Computed values

compound & symmetry & system & theory & result & experimental value \\
\hline
Li & Im-3m & - & LDA & density of states within about 0.2 eV of the Fermi level 0.477 states/eV per atom; mean Fermi velocity 8.188 10⁵ m/s; Drude plasma energy (mean over directions) 6.879 eV; resistivity times mean free path, ρλ (mean over directions) 8.875 10⁻¹⁶ Ω m² & plasma energy = 6.4 eV (Drude fit to optical data) \\
fluorite-type AuGa2 & - & under an applied pressure of 10 GPa & WC & lowest optical phonon at the zone centre (negative if imaginary) 175.7 cm⁻¹ & - \\
In3BP4 & P-43m & - & PBEsol & formation energy -0.06 eV per atom & - \\
MoPdSi2 & No. 123 & - & PBE & formation energy -0.27 eV per atom & - \\
CuIr & No. 123 & - & r2SCAN & lowest optical phonon at the zone centre (negative if imaginary) 163.4 cm⁻¹; resistivity from phonons at 300 K (in the basal plane) 14.39 μΩ cm; resistivity from phonons at 300 K (along c) 20.20 μΩ cm; electron-phonon coupling constant λ 0.684; electrons' mean free path at 300 K 3.370 nm & - \\
ordered Zr0.5Hf0.5C & No. 187 & - & r²SCAN+rVV10 & density of states within about 0.2 eV of the Fermi level 0.079 states/eV per atom & - \\
Nb2MoRu & No. 123 & - & PET-MAD-S 1.6 (machine-learned potential) & formation energy -0.26 eV per atom & - \\
layered hexagonal scandium nitride & - & - & PBEsol & lowest optical phonon at the zone centre (negative if imaginary) 240.1 cm⁻¹; mean lattice thermal conductivity at 300 K 74.21 W/(m K); lattice thermal conductivity across the c axis at 300 K 50.86 W/(m K); lattice thermal conductivity along the c axis at 300 K 120.9 W/(m K); mean lattice thermal conductivity at 300 K with a single isotope of each element 74.23 W/(m K) & ScN (cubic, Fm-3m): thermal conductivity = 27.9 W/(m K) \\
SrMgSi & No. 187 & at the lattice parameters of SrAlSi & r2SCAN & density of states within about 0.2 eV of the Fermi level 0.343 states/eV per atom; mean Fermi velocity 3.230 10⁵ m/s; Drude plasma energy (mean over directions) 1.976 eV; Drude plasma energy (in the basal plane) 2.177 eV; Drude plasma energy (along c) 1.494 eV; resistivity times mean free path, ρλ (mean over directions) 46.99 10⁻¹⁶ Ω m² & - \\
hcp yttrium & No. 194 & - & PBE & density of states within about 0.2 eV of the Fermi level 1.994 states/eV per atom; mean Fermi velocity 2.674 10⁵ m/s & - \\
4H-silver & No. 194 & -1.5% (0001) biaxial strain & LDA & density of states within about 0.2 eV of the Fermi level 0.263 states/eV per atom; mean Fermi velocity 14.03 10⁵ m/s; mean in-plane stress, positive in tension -4.349 GPa & - \\
WMoC & No. 160 & - & PW91 & formation energy -0.07 eV per atom & - \\
zinc-blende aluminum phosphide & No. 216 & - & GW (G0W0@LDA) & theoretical smallest direct gap 3.981 eV & smallest direct gap = 3.6 eV (298 K, at zone centre) \\
beta-tungsten monoboride & - & - & r2SCAN & density of states within about 0.2 eV of the Fermi level 0.375 states/eV per atom; mean Fermi velocity 6.861 10⁵ m/s; Drude plasma energy (mean over directions) 7.478 eV; resistivity times mean free path, ρλ (mean over directions) 7.158 10⁻¹⁶ Ω m² & - \\
YGaN2 & No. 156 & - & PBEsol & shear modulus (Hill average) 37.31 GPa; Young's modulus (Hill average) 102.1 GPa; elastic constant C11 186.7 GPa; elastic constant C12 90.46 GPa; elastic constant C13 105.8 GPa & - \\
RbNa5 & No. 164 & - & PBEsol & density of states within about 0.4 eV of the Fermi level 0.543 states/eV per atom; highest zone-centre vibration of the computed cell 116.5 cm⁻¹; energy of mixing from Rb and Na in the Im-3m structure 30.06 meV/atom & - \\